HSE06 hybrid DFT run on Ca4Ru2O9 in P2_1/c, (10-1) face, terminated by 3 O, with CaRu2 beneath, from the bulk band edges finished: ionisation energy = 6.0 eV
HSE06 hybrid DFT run on Pb3O4 in Pbam, (100) surface, ending in 2 O over 3 Pb, from the bulk band edges finished: ionisation energy = 6.5 eV
HSE06 hybrid DFT run on AgSnO(PO4) in C2/c, (110) face, Ag-terminated, with O and OP beneath, from the bulk band edges finished: ionisation energy = 6.9 eV
r²SCAN+U run on Sc3MoO6 in R-3, (11-20) face, O-terminated, with 2 Sc beneath, from the bulk band edges finished: ionisation energy = 5.2 eV
r²SCAN+rVV10 run on rock-salt CaSe, (210) face, terminated by half a layer of CaSe, with CaSe beneath, from the bulk band edges finished: ionisation energy = 5.0 eV
HSE06 hybrid DFT run on HgCd3Te4 in P-43m, (100) surface, ending in Hg (out of HgCd) over 2 Te, from the bulk band edges finished: ionisation energy = 5.4 eV
HSE06 hybrid DFT run on YP5 in P2_1/m, (10-1) face, terminated by 2 P, with YP2 beneath, from the bulk band edges finished: ionisation energy = 6.1 eV
r2SCAN meta-GGA run on CaSnO3 in Cmcm, (001) face, O-terminated, with Sn beneath, from the bulk band edges finished: ionisation energy = 7.7 eV [measured: CaSnO3 (Pnma): ionisation energy = 8.207 eV (film, 17 nm, in situ UPS)]
HSE06 hybrid DFT run on alpha-SnS in Pnma, (100) surface, ending in Sn over S, from the bulk band edges finished: ionisation energy = 4.6 eV [measured: ionisation energy = 4.71 eV (single crystal, (100) face, XPS valence band edge and secondary electron cutoff)]
r2SCAN meta-GGA run on NdNbO4 in C2/c, (110) face, NdO-terminated, with O beneath, from the bulk band edges (remark: 4f levels left out) finished: ionisation energy = 5.3 eV
r²SCAN+rVV10 run on Ag2HgGeSe2S2 in Fmm2, (010) face, terminated by half a layer of Ag, with Se beneath, from the bulk band edges finished: ionisation energy = 6.0 eV
r2SCAN meta-GGA run on ilmenite-type ZnGeO3 in R-3, (10-11) face, O-terminated, with Ge beneath, from the bulk band edges finished: ionisation energy = 8.3 eV